Computed values

r2SCAN+rVV10 predicts that the cadmium(II) telluride(110) surface (outermost layer CdTe, subsurface CdTe, from the bulk band edges) has an E_vac − E_VBM of 5.5 eV. In the lab, it shows an ionisation energy of 5.78 eV ((110) face).

r2SCAN+rVV10 gives the (0001) surface of HgP2 in P63/mmc (ending in P over P, from the bulk band edges) an E_vac − E_VBM of 5.1 eV.

r2SCAN+U predicts that the BaMgCoF6(111) surface in C2/c, No. 15 (outermost layer F, subsurface F and Mg, from the bulk band edges) has an E_vac − E_VBM of 6.3 eV.

DFT-HSE06 predicts that the YMoN3(010) surface in C2/c, No. 15 (outermost layer 2 N, subsurface Y, from the bulk band edges) has an E_vac − E_VBM of 6.7 eV.

DFT-HSE06 gives the Cu2MgSnTe4(001) surface in I-4, No. 82 (outermost layer a half layer of CuSn, subsurface 2 Te, from the bulk band edges) an E_vac − E_VBM of 5.4 eV.

r2SCAN+rVV10 gives the tellurium(11-20) surface in R-3, No. 148 (outermost layer Te, subsurface Te and Te, from the bulk band edges) an E_vac − E_VBM of 5.0 eV. When Te (P3121) is measured, the ionisation energy is 4.9 eV (photoemission threshold).

r2SCAN+U gives the CrNbF6(001) surface in I4/mmm, No. 139 (outermost layer F, subsurface CrNbF4, from the bulk band edges) an E_vac − E_VBM of 5.0 eV.

DFT-HSE06 gives the (110) face of tilasite (CaMg(AsO4)F) (outermost layer O, subsurface CaAsO, from the bulk band edges) an E_vac − E_VBM of 8.7 eV.